WC-type NbN, at p = 6 GPa | r2SCAN | lattice constant a 2.934 Å | lattice constant c 2.862 Å | density 8.318 g/cm³ | mean distance to the nearest neighbour 2.218 Å | shortest distance from N to its first shell of neighbours 2.218 Å | longest distance from N to its first shell of neighbours 2.218 Å [observed: NbN (WC type, P-6m2) at ambient pressure: a = 2.95 Å (Nb-rich limit of homogeneity range); NbN (δ, cubic, B1 (rock-salt), Fm-3m) at ambient pressure: density 8.2 g/cm³ (directly measured density)]
LaZn3C2 [P6/mmm] | PBE | lattice constant a 5.424 Å | lattice constant c 3.305 Å | density 7.079 g/cm³ | mean distance to the nearest neighbour 2.419 Å
K5CuSb2 [R-3m, no. 166], -1.2% equibiaxial strain in (0001) | PBEsol | lattice constant a 5.819 Å | lattice constant c 27.91 Å | density 3.058 g/cm³ | mean distance to the nearest neighbour 3.111 Å | shortest distance from Cu to its first shell of neighbours 2.469 Å | longest distance from Cu to its first shell of neighbours 2.469 Å
alpha-SnSe [Pnma], -1.6% biaxial strain in the (100) plane | rev-vdW-DF2 | lattice constant a 11.77 Å | lattice constant b 4.131 Å | lattice constant c 4.391 Å | density 6.149 g/cm³ | mean distance to the nearest neighbour 2.785 Å | shortest distance from Sn to its first shell of neighbours 2.785 Å [observed: SnSe (orthorhombic, Pnma): a = 11.5, b = 4.1, c = 4.4 Å (Pnma setting, powder X-ray diffraction, on the paper's own axes); unstrained SnSe (orthorhombic, Pnma): density 6.18 g/cm³]